CuAlCr4S8 (space group F-43m), -1% biaxial strain in the (111) plane
functional: PBE
remark: doubtful
density of states within about 0.4 eV of the Fermi energy: 0.095 states/eV per atom
spin polarisation near the Fermi level: 30.73 %

C15 HfW2 (space group Fd-3m), +3% uniaxial strain along [111]
functional: PET-OMat-S (machine-learned potential)
E(ε) − E(0): 12.58 meV per atom
σ$_{uniaxial}$ (tensile > 0): 7.458 GPa

ordered In$_{0.5}$Ga$_{0.25}$Al$_{0.25}$N (space group P3m1, #156)
functional: PET-OMat-S (machine-learned potential)
bulk modulus K: 142 GPa

MoSeTe (space group P6$_{3}$mc, #186)
functional: PBE+D3(BJ)
elastic tensor component C$_{13}$: 15.65 GPa
elastic tensor component C$_{33}$: 71.95 GPa
elastic tensor component C$_{44}$: 26.88 GPa
Poisson's ratio (Hill): 0.193

Ru2IrNi (space group P3m1)
functional: PBE
remark: without LO-TO splitting
highest-frequency Γ mode without LO–TO splitting: 262 1/cm

WTaS3Te (space group P3m1)
functional: rev-vdW-DF2
density of states within about 0.2 eV of the Fermi energy: 0.764 states/eV per atom

ScPb2NbO6 (space group Amm2)
functional: HSEsol
calculated smallest direct gap: 3.815 eV
experiment: ScPb2NbO6 (alloy, Pm-3m): band gap 3.2 eV (optical absorption edge)

MoW$_{2}$O$_{9}$ (space group P-3m1, #164), under uniaxial strain of -0.8% in the [0001] direction
functional: PBEsol
E(ε) − E(0): 0.518 meV per atom
σ$_{uniaxial}$ (tensile > 0): -1.464 GPa

BiNaS$_{2}$ (space group Fdd2, #43)
functional: PBE
a: 8.151 angstrom
unit cell dimension b: 11.78 angstrom
unit-cell edge length c: 8.183 angstrom
theoretical density: 5.006 g/cm3
mean nearest-neighbour distance: 2.719 angstrom

InAgTi$_{2}$ (space group P4mm, #99)
functional: PET-OMat-S (machine-learned potential)
remark: doubtful: the cell is unstable against strain in DFT
bulk modulus K: 96 GPa

InAl3B4N8 (space group Pmm2)
functional: LDA
remark: doubtful
orientationally averaged effective hole mass (harmonic average): 0.814 m_e

PtSeTe (space group P3m1)
functional: PBE+D3(BJ)
mean atomic volume: 21.8 A^3/atom

In$_{8}$N$_{5}$P$_{3}$ (space group P3m1, #156)
functional: PBE
formation energy per atom: 0.11 eV/atom

NaGe$_{2}$ (space group P-3m1, #164)
functional: PET-OMat-S (machine-learned potential)
formation energy per atom: -0.04 eV/atom

NiFeB$_{2}$ (space group Cm, #8)
functional: PBEsol
formation energy per atom: -0.41 eV/atom

HfAl$_{2}$MgO$_{6}$ (space group R32, #155)
functional: r2SCAN
a: 5.098 angstrom
unit-cell edge length c: 12.47 angstrom
theoretical density: 6.261 g/cm3
mean nearest-neighbour distance: 1.904 angstrom